Calculated properties

r²SCAN0 run on L12 Rh₃Nb finished: atomic volume = 14.1 Å^3/atom [experiment: volume = 14.34 Å³/atom (diffraction)]
HSE06+D3 run on FeSO₄ (ferrous sulfate) [Pnma] (remark: D3 may have made this false; in its own antiferromagnetic order) finished: magnetic moment per atom = 0.00 μB/atom
vdW-DF2 run on potassium molybdenum oxide (K₃Mo₁₀O₃₀) [C2/m] finished: longitudinal wave velocity v_l = 4.82 km s⁻¹, transverse speed of sound = 2.83 km s⁻¹, Debye temp. = 349 K [experiment: K0.30MoO3 (alloy, C2/m): Debye temperature = 320 K (calorimetric, low-temperature specific heat)]
PBE0 run on lithium barium gallium selenide (LiBa₄Ga₅Se₁₂) [P4̄2₁c] finished: enthalpy of formation = -1.42 eV/atom
BEEF-vdW run on Tl₃PS₄ (thallium tetrathiophosphate) [Pnma] finished: atomic volume = 30.7 Å^3/atom [experiment: volume = 26.53 Å³/atom (diffraction)]
PBE0 run on hexagonal tantalum diboride finished: enthalpy of formation = -0.72 eV/atom [experiment: formation enthalpy = -209.3 kJ/mol, or -0.7231 eV/atom (hexagonal)]
r2SCAN run on Pb₂O₃ (lead sesquioxide) [P2₁/c] finished: atomic volume = 15.7 Å^3/atom [experiment: volume = 15.28 Å³/atom (diffraction)]
HSE06 run on yttrium orthoaluminate perovskite finished: elastic constant C33 = 389 GPa, elastic constant C44 = 146 GPa, elastic constant C66 = 171 GPa
OFR2 run on merenskyite (palladium ditelluride) finished: unit-cell edge length a = 4.038 Å, c lattice constant = 5.135 Å [experiment: a = 4.024, c = 5.113 Å (113 K, diffraction)]
PBE+D3 run on cubic perovskite rubidium manganese fluoride (remark: in its own antiferromagnetic order) finished: magnetic moment per atom = 0.00 μB/atom
PBE run on matlockite-type strontium fluorochloride [P4/nmm] finished: enthalpy of formation = -3.26 eV/atom
PBE run on V₂CAs MAX phase finished: μ_spin(V) = 0.00 μB
PBE0 run on orthorhombic perovskite strontium plumbate finished: calculated band gap E_g = 2.08 eV [experiment: band gap = 1.76 eV (optical)]
r2SCAN run on NaNO2 [Imm2] finished: highest zone-centre mode frequency (LO/TO splitting included) = 1382 cm-1
SCAN run on Be₃Al₂Si₆O₁₈ (beryllium aluminum silicate) [P6/mcc] finished: unit-cell edge length a = 9.197 Å, c lattice constant = 9.193 Å [experiment: a = 9.215, c = 9.192 Å (beryl)]
r²SCAN+rVV10 run on Eu₃Fe₅O₁₂ (europium iron garnet) [Ia3̄d] finished: atomic volume = 12.0 Å^3/atom [experiment: volume = 12.20 Å³/atom (diffraction)]
r²SCANh run on half-Heusler BiPdLa finished: effective isotropic shear modulus μ = 36.5 GPa, Young's modulus (isotropic average) = 94.7 GPa, effective isotropic Poisson ratio = 0.297, elastic constant C11 = 138 GPa, elastic constant C12 = 47.7 GPa, elastic constant C13 = 47.7 GPa [experiment: Young's modulus = 83 GPa (half-Heusler, polycrystal, PEM)]
HSEsol run on layered perovskite distrontium ruthenate [I4/mmm] (remark: in its own antiferromagnetic order) finished: magnetic moment per atom = 0.00 μB/atom
revPBE run on C-type scandium oxide finished: static k value = 19.1 [experiment: static permittivity = 14.5]
PBE run on sigma-AlTa₂ finished: enthalpy of formation = -0.25 eV/atom [experiment: formation enthalpy = -0.118 eV/atom (298 K, Knudsen effusion mass spectrometry)]
r²SCAN with independent particles and HSE06's gap, at 589 nm run on Ruddlesden-Popper strontium orthotitanate [I4/mmm], geometry optimized with r2SCAN finished: real part of the refractive index = 2.11, linear birefringence = 0.0315
BEEF-vdW run on 2-manganese tetraphosphide [P1̄] finished: enthalpy of formation = -0.34 eV/atom
HSE06 run on NaMgF₃ (sodium magnesium fluoride) [Pnma] finished: enthalpy of formation = -3.37 eV/atom [experiment: formation enthalpy = -1702 kJ/mol, or -3.527 eV/atom (powder, 298 K, precipitation calorimetry)]
rev-vdW-DF2 run on LiF (lithium fluoride) finished: enthalpy of formation = -3.08 eV/atom [experiment: formation enthalpy = -616 kJ/mol, or -3.192 eV/atom (298 K)]
OFR2 run on Th3N4 [R-3m] finished: atomic volume = 16.6 Å^3/atom [experiment: volume = 16.94 Å³/atom (diffraction)]
r²SCAN+D4, Reuss's bound, as under hydrostatic pressure run on calcite-type zinc carbonate finished: incompressibility = 134 GPa [experiment: bulk modulus = 124 GPa]
HSEsol run on rhombohedral antimony telluride [R3̄m] finished: static k value = 186.0 [experiment: static permittivity = 168 (in the basal plane)]
r²SCAN+D4 run on Tl2S [R3] finished: atomic volume = 29.6 Å^3/atom [experiment: volume = 28.71 Å³/atom (diffraction)]
LAK run on YCrO₄ (yttrium chromate(V)) [I4₁/amd] finished: enthalpy of formation = -2.84 eV/atom
HSE06+D3 run on rock-salt BaO [Fm-3m] finished: zone-center TO phonon frequency = 119 cm-1 [experiment: zone-centre TO phonon = 132 cm⁻¹ (cubic)]
r²SCAN+rVV10 run on K₂Mn(SO₄)₂·2H₂O [P1̄] finished: cohesive energy = 4.28 eV/atom
LAK run on Ce-Rh-In compound CeRhIn₅ [P4/mmm] finished: enthalpy of formation = -0.57 eV/atom